- CoNiSi (Pnma, orthorhombic): r2SCAN meta-GGA shear modulus 94 GPa, elastic modulus (E) 246 GPa
- Co₅Pt₇ (Cm, monoclinic): r2SCAN meta-GGA atomic volume 13.8 Å³/atom
- pyrite-type MnTe₂: r2SCAN meta-GGA atomic volume 28.0 Å³/atom [experiment: volume 27.89 Å³/atom (diffraction)]
- DyPt₂Si₂(112) surface (I4/mmm, tetragonal): r2SCAN meta-GGA work function φ 4.41 eV